DFT results

Compound; Space group; System; Theory; Calculated band gap [eV]; expt.
BGaP2; R3m, No. 160; (0001) biaxial strain, ε_∥ = +3%, ε_⊥ = 0; r2SCAN+rVV10; 0.89; -
GeSSe; P3m1, No. 156; -1.5% strain along the [0001] axis, no transverse cell relaxation; LAK; 0.61; -
RuIrGeSi; P4mm; -; DFT (PBE); 0.00; -
rock-salt BaS; Fm-3m; +2.4% biaxial strain in the (001) plane; GW (G₀W₀@PBEsol); 3.41; unstrained BaS (Fm-3m): band gap 4.0 eV
Na2IF; P4/mmm; -; WC; 4.05; -
wurtzite CdSe; P63mc; -1% biaxial strain in the (0001) plane; DFT (PBEsol); 0.48; unstrained CdSe (P63mc): band gap 1.8 eV (295 K)
vacancy-ordered double perovskite rubidium hexachlorostannate; -; -; GW (G₀W₀@PBE); 5.08; optical gap 4.42 eV (powder, diffuse reflectance)
BrK3O; Pm-3m, No. 221; -; DFT (PBE); 0.95; -
boron nitride; F-43m, No. 216; biaxial ε_∥ = -1.5%, (001) plane; revTPSS; 4.13; unstrained BN (cubic, F-43m): band gap 6.0 eV (uncertainty 0.5 eV, X-ray emission spectra)
C; Fd-3m; -; DFT (PBE); 4.12; band gap 5.5 eV (diamond, 300 K)
AlAsB2P2; I-4m2, No. 119; -; HSE06@PBE; 1.27; -
Cl3Cs2Rb; P-3m1, No. 164; -; HSE06@PBE; 6.57; -
ZrNi2Sn; Fm-3m; -; DFT (PBEsol); 0.00; band gap 0 eV (Heusler, a metal, no gap)
antifluorite rubidium sulfide; -; -; GW (G₀W₀@PBE); 3.55; -
BAlN2; R3m; -; HSE06@PBE; 4.46; -
RbICl2; R-3m; -; AM05; 2.07; -
AlInP2; P-4m2, No. 115; -; HSE06@PBE; 2.26; Al0.5In0.5P (alloy, F-43m): smallest direct gap 2.69 eV (film, 5 K)
GaN2Sc; P3m1, No. 156; (0001) biaxial strain, ε_∥ = +2%, ε_⊥ = 0; DFT (r2SCAN); 2.24; -
cubic boron arsenide; F-43m, No. 216; -; HSE06@PBE; 1.84; band gap 1.8 eV (approximate value)
8H-silicon carbide; -; P63mc configuration 1 prior to optimization; DFT (r2SCAN); 2.14; band gap 2.86 eV (8H, indirect, exciton gap)
CuAu-ordered AsGa2P; -; biaxial ε_∥ = -3%, (001) plane; hybrid DFT (HSE06); 1.55; unstrained AsGa2P (alloy, F-43m): band gap 2.0 eV (300 K)
vacancy-ordered double perovskite cesium hexachlorostannate; -; -; HSE06@PBE; 4.03; optical gap 3.97 eV (cubic vacancy-ordered double perovskite, powder, UV-visible reflectance/absorption)
RbCl; Pm-3m; on the lattice of CsCl; DFT (PBEsol); 4.38; unstrained RbCl (Fm-3m): band gap 8.5 eV
Cu2Se2Sr; I4/mmm, No. 139; -; DFT (LDA); 0.75; -